Calculated properties

a fit to the RPA's screening (on r2SCAN's bands) gives Cu2CdO4 (space group #88) a screening wave vector of 1.40 Å⁻¹. r2SCAN+rVV10 gives TbPtIn5 (space group P4/mmm) a rigidity modulus of 33 GPa and an E of 87 GPa. r²SCAN predicts that LiPtGa2 (space group #225) has a rigidity modulus of 34 GPa and an E of 93 GPa. r2SCAN+rVV10 predicts that B2 HfRu (space group #221) has a magnetization M of 0.00 μ_B/atom. PBEsol gives the (100) surface of CoSi4 (space group I4/mmm) (no spin) a surface formation energy of 1.42 J m⁻². HSE06 predicts that α-La2S3 has a formation energy per atom of -2.44 eV atom⁻¹. As measured, it has a formation enthalpy of -1184 kJ/mol. r2SCAN+rVV10 gives TlCl2 (space group #88) a volumetric mass density of 4.99 g/cm^3, an energy above the lowest-energy combination of other phases of 12 meV atom⁻¹ and a cohesive energy (E_coh) of 2.70 eV atom⁻¹. Experimentally, it has a density of 4.64 g/cm³ (scheelite type). the study of doping limits (r2SCAN, against HSE06's band edges) gives Cu2GeTe2S (space group #36) a p-type doping limit above the VBM of -0.56 eV. PBEsol gives Co2GaGe2 (space group #164) a volumetric mass density of 8.28 g/cm^3, an energy above the lowest-energy combination of other phases of 13 meV atom⁻¹ and a density of states at the Fermi level of 0.31 per eV per atom. the study of doping limits (r2SCAN, against HSE06's band edges) gives Ba3Sn2 (space group P43212) an n-type pinning energy below the CBM of -0.159 eV and a p-type doping limit above the VBM of -0.32 eV. mBJ gives ZnGaON (space group #26) a calculated difference between the lowest direct gap and the fundamental band gap in mBJ of 0.02 eV. r2SCAN+rVV10 predicts that SrZn2O3 (space group #36) has a magnetization M of 0.00 μ_B/atom. TASK predicts that Ruddlesden-Popper Sr2TiO4 (space group #139) has a calculated energy difference ΔE_g between the smallest direct and fundamental band gaps in TASK of 0.14 eV. HSE06 predicts that K2SiS3 (space group #12) has a cell volume per atom of 28.0 Å3/atom. r²SCAN predicts that the (11-1) surface of Ca8Mn3N8 (space group C2/m) has an E_vac − E_F of 2.12 eV. r²SCAN gives AgSc5S8 (space group #216) a rigidity modulus of 23 GPa and an E of 64 GPa.